Simulation summary

With DFT (LDA), we obtain for CoNi3Si8 (Pmmm) (under +1.12% shear between [001] and [100]) a mean distance to the nearest neighbour of 2.292 Å and a shortest distance from Si to its first shell of neighbours of 2.281 Å.

With DFT (PBEsol), we obtain for PbZrO3 (Pnma) an energy of formation of -2.57 eV per atom.

Calculations on zinc-blende Si0.5Ge0.5 with DFT (PBE) yield a computed smallest direct gap of 1.282 eV.

With DFT (r2SCAN), we obtain for Ge2PdPt (P4mm) (space group Pmm2 prior to optimization) (remark: doubtful: it includes the strain energy of another functional's geometry) an energy of formation of -0.37 eV per atom.

With LAK, we obtain for O4SiZr (P2) a computed band gap of 5.06 eV. When O4SiZr (amorphous) is measured, the band gap is 6.0 eV.

Calculations on fluorite TiO2 (Fm-3m) with DFT (PBEsol) yield a volume of 9.1 Å³ per atom. Measurements on TiO2 (P42/mnm) find a volume of 10.40 Å³/atom (diffraction).

With DFT (LDA), we obtain for S4SnW (P-6m2) an energy of formation of -0.53 eV per atom.

Calculations on ordered Ta1.5Nb0.5O5 (Cm) with HSE06@PBE yield a computed band gap of 3.80 eV.

Calculations on PPb2S6Sc (Fm-3m) (pressurized to 8 GPa) with optB86b-vdW yield a volume of 19.1 Å³ per atom.

Calculations on CsInO2 (P63/mmc) with DFT (PBE) yield a computed band gap of 2.21 eV.

Calculations on a sheet of WMoS4 (-2% uniaxial strain along a shortest lattice vector) with GFN1-xTB (tight binding) yield an energy relative to the unstrained cell of 3.864 meV/atom and a uniaxial stress, positive in tension of -2.106 N/m.

Calculations on AlVZn2 (P4/mmm) (-3% biaxial strain parallel to (100), zero out-of-plane strain) with DFT (PBE) yield a mean distance to the nearest neighbour of 2.642 Å, a shortest distance from V to its first shell of neighbours of 2.642 Å and a longest distance from V to its first shell of neighbours of 2.682 Å.

With DFT (PBE), we obtain for NaO3 (I4/mcm) a volume of 12.8 Å³ per atom. Measurements on NaO3 (Imm2) find a volume of 13.33 Å³/atom (diffraction).

Calculations on 4H-CSi (P6_3mc) (uniaxial [11-20] strain of +2%, laterally clamped) with Tersoff (force field) (remark: without LO-TO splitting) yield a top optical phonon of 959 cm⁻¹. Experiment gives unstrained CSi (3-layer polytype, F-43m) a highest zone-centre phonon of 795 cm⁻¹ (Raman).

With DFT (PBE), we obtain for CNb2 (P-3m1) (under uniaxial strain of -1.5% in the [11-20] direction) a density of states within about 0.2 eV of the Fermi level of 0.447 states/eV per atom, an energy relative to the unstrained cell of 2.802 meV/atom and a uniaxial stress, positive in tension of -4.329 GPa.

With DFT (r2SCAN), we obtain for LaRe3Si2 (P6/mmm) (remark: doubtful: it includes the strain energy of another functional's geometry) an energy of formation of -0.25 eV per atom.

With DFT (PBEsol), we obtain for Cs6Se6SnZn (Cm) (with the lattice vectors of Cs6ZnSnS6) (remark: doubtful) a hole mass (harmonic mean over directions) of 1.991 m_e.

With PET-OMat-S (machine-learned potential), we obtain for CoFeNiPt (Pmmm) (remark: without LO-TO splitting) a top optical phonon of 240 cm⁻¹.

With MACE-MPA-0 (machine-learned potential), we obtain for LiC (Immm) (+3% biaxial strain in the (001) plane) a lowest optical phonon at the zone centre (negative if imaginary) of 266.9 cm⁻¹.

With DFT (PBEsol), we obtain for BaHfO6Sc2 (P4/mmm) a volume of 12.7 Å³ per atom.

With HSE06@PBE, we obtain for GeO4Zr (P2/c) (with the lattice vectors of ZrSiO4) a computed smallest direct gap of 5.809 eV.

With PET-OMat-S (machine-learned potential), we obtain for HfZr3C3N (R3m) (+1.6% biaxial strain in the (11-20) plane) an energy relative to the unstrained cell of 9.518 meV/atom and a mean in-plane stress, positive in tension of 7.365 GPa.

With PBE+D4, we obtain for Al2O3 (R3m) (under uniaxial strain of +2.4% in the [0001] direction) a computed smallest direct gap of 4.110 eV. When unstrained Al2O3 (R-3c) is measured, the band gap is 8.8 eV.

Calculations on ordered Ga0.5Al0.5As0.5Sb0.5 (P3m1) with DFT (PBE) yield a bulk modulus of 52 GPa.

With SevenNet-l3i5 (machine-learned potential), we obtain for ordered Cd0.5Zn0.5O (P3m1) (under uniaxial strain of -1% in the [0001] direction) a volume of 14.6 Å³ per atom.

With DFT (PBE), we obtain for α-AgSbS2 (C2/c) a volume of 24.7 Å³ per atom. When it is measured, the volume is 23.17 Å³/atom (diffraction).

With MACE-MPA-0+D3(BJ) (machine-learned potential), we obtain for AlBGa2N4 (Pmm2) a lowest optical phonon at the zone centre (negative if imaginary) of -256.0 cm⁻¹.

With MACE-MPA-0 (machine-learned potential), we obtain for Pb2RuTiO6 (I4/m) an energy of formation of -1.78 eV per atom.

Calculations on Ga4GeHfO14Si2 (Cm) with MACE-MPA-0 (machine-learned potential) yield a volume of 11.8 Å³ per atom.

Calculations on half-Heusler BiNiSc with DFT (PBEsol) yield a computed smallest direct gap of 1.039 eV.

Calculations on MnPtTe2 (P-3m1) (under uniaxial strain of -1.5% in the [11-20] direction) with DFT (PBE) yield a lattice constant a of 4.363 Å, a lattice constant c of 5.540 Å, a density of 9.410 g/cm³, a mean distance to the nearest neighbour of 2.784 Å, a shortest distance from Mn to its first shell of neighbours of 2.770 Å and a longest distance from Mn to its first shell of neighbours of 2.843 Å.

With DFT (PBEsol), we obtain for C2SnTi (R-3m) (with the lattice vectors of SnTiN2) a mean distance to the nearest neighbour of 2.269 Å and a mean distance from the C site to its 3 nearest neighbours of 2.232 Å.